At the WC level, Mg2ZnZr2 (space group No. 139) (remark: without LO-TO splitting) shows an ω_max(Γ) of 269 1/cm. According to r2SCAN+D4, Al5N2P2As (space group Imm2) (remark: without LO-TO splitting) has an ω_max(Γ) of 608 1/cm. At the PBEsol level, Bi2PbSnO6 (space group R-3) (remark: without LO-TO splitting) shows an ω_max(Γ) of 584 1/cm. According to HSE06, Co3NiV2 (space group No. 65) (at a pressure of 2.5 GPa) (remark: without LO-TO splitting) has an ω_max(Γ) of 333 1/cm. According to HSE06+D3(BJ), MoSSe (space group No. 8) (biaxially strained by +2.25% in the (100) plane, cell otherwise fixed) (remark: without LO-TO splitting) has an ω_max(Γ) of 455 1/cm. As measured, MoSSe (P3m1) has a highest zone-centre phonon of 442 cm⁻¹ (film, 1 layer, 10 K, Raman). At the r²SCAN level, Cs4AuAgAs2 (space group C2/m) (remark: without LO-TO splitting) shows an ω_max(Γ) of 210 1/cm. At the PBEsol level, InNiSn (space group No. 216) (remark: without LO-TO splitting) shows an ω_max(Γ) of 180 1/cm. According to r²SCAN, AlLaO3 (space group No. 148) (remark: without LO-TO splitting) has an ω_max(Γ) of 675 1/cm. At the PBEsol level, V2Ni2PtPd (space group Pmm2) (-1.5% biaxial strain in the (100) plane) (remark: without LO-TO splitting) shows an ω_max(Γ) of 290 1/cm. At the MACE-MPA-0 (machine-learned potential) level, NaCrTiS4 (space group Cm) (at 10 GPa) (remark: without LO-TO splitting) shows an ω_max(Γ) of 397 1/cm. At the PBEsol level, KRb3Pt2H4 (space group P-4m2) (-2.4% uniaxial strain along [100], other dimensions held) (remark: without LO-TO splitting) shows an ω_max(Γ) of 2010 1/cm. At the HSE06 level, Rh4Ta3V (space group No. 139) (remark: without LO-TO splitting) shows an ω_max(Γ) of 236 1/cm. At the PET-MAD-S 1.6 (machine-learned potential) level, Ag2CsFrTe2 (space group No. 164) (remark: without LO-TO splitting) shows an ω_max(Γ) of 124 1/cm. According to MACE-MPA-0 (machine-learned potential), SrCa3Sn2O8 (space group Pm) (remark: without LO-TO splitting) has an ω_max(Γ) of 572 1/cm. At the HSE06 level, Fr2NaGaF6 (space group Fm-3m) (remark: without LO-TO splitting) shows an ω_max(Γ) of 484 1/cm. According to r²SCAN, AgBO2 (space group No. 9) (remark: without LO-TO splitting) has an ω_max(Γ) of 1389 1/cm. At the PBEsol level, Cd3STe3Zn (space group No. 156) (remark: without LO-TO splitting) shows an ω_max(Γ) of 274 1/cm. At the PBEsol level, Ge2MoTi3 (space group No. 164) (remark: without LO-TO splitting) shows an ω_max(Γ) of 306 1/cm. According to PBEsol, ordered Rb2S0.5Se0.5 (space group No. 166) (remark: without LO-TO splitting) has an ω_max(Γ) of 161 1/cm. According to SevenNet-l3i5 (machine-learned potential), Al5As3InP3 (space group No. 156) (remark: without LO-TO splitting) has an ω_max(Γ) of 416 1/cm. According to SevenNet-0 (machine-learned potential), TiTaSb (space group I4/mmm) (+5.4% shear strain between [001] and [110]) (remark: without LO-TO splitting) has an ω_max(Γ) of 186 1/cm. At the r²SCAN level, Hf2ZrRh (space group P4/mmm) (+1.6% uniaxial strain along [110], other dimensions held) (remark: without LO-TO splitting) shows an ω_max(Γ) of 180 1/cm. At the r²SCAN level, La2AsO2 (space group I4/mmm) (remark: without LO-TO splitting) shows an ω_max(Γ) of 458 1/cm. At the SOGGA11 level, Ga5InP5Sb (space group No. 156) (remark: without LO-TO splitting) shows an ω_max(Γ) of 365 1/cm.